Computed values

## TiGeSiO₆ (P2, no. 3), -3% (001) biaxial strain
MACE-MPA-0 (machine-learned potential) results
volume: 16 Å³ per atom

## Y2Sc5GaN8 (P4/mmm)
PET-OMat-S (machine-learned potential) results
volume: 12 Å³ per atom

## ordered Ga₀.₅Al₀.₅P (R3m, no. 160), +1% (11-20) biaxial strain
GFN1-xTB (tight binding) results
volume: 22 Å³ per atom

## AgCuO (Cmme), at 2.5 GPa
PBE+D3 results
remark: doubtful: it relaxed to a cell whose proportions differ from the given one's by over 8%
volume: 15 Å³ per atom

## Ag2TaNbO6 (R-3), +2% uniaxial strain along [0001]
PET-MAD-S 1.6 (machine-learned potential) results
volume: 12 Å³ per atom

## CoPtPd₂Si₄ (Pm, no. 6)
PET-OMat-S (machine-learned potential) results
volume: 14 Å³ per atom

## MnP-type NiGe
SevenNet-l3i5 (machine-learned potential) results
volume: 14 Å³ per atom
measured: volume = 13.40 Å³/atom (diffraction)

## La₂RuAlO₆ (P4/mmm, no. 123), at 6 gigapascals
PBEsol results
volume: 11 Å³ per atom

## CsLuSn₂O₆ (Amm2, no. 38), at 1.5 gigapascals
PBEsol results
volume: 14 Å³ per atom

## ZrMoSiGe (Pmmm, no. 47)
rev-vdW-DF2 results
volume: 17 Å³ per atom

## GeCO₄ (C2, no. 5)
SevenNet-0 (machine-learned potential) results
volume: 12 Å³ per atom

## CaCdZn6S8 (P-42m)
SevenNet-0 (machine-learned potential) results
volume: 22 Å³ per atom

## TiSSe (P2/m, no. 10)
PBE+D3(BJ) results
volume: 19 Å³ per atom

## YHf2Ta (Pmm2), -1.6% biaxial strain in the (001) plane
PET-OMat-S (machine-learned potential) results
volume: 23 Å³ per atom

## Cr₄Mn₁₉B₂C₄ (Imm2, no. 44)
PBE results
volume: 10 Å³ per atom

## In₄ISe₂S (Cm, no. 8)
LDA results
volume: 27 Å³ per atom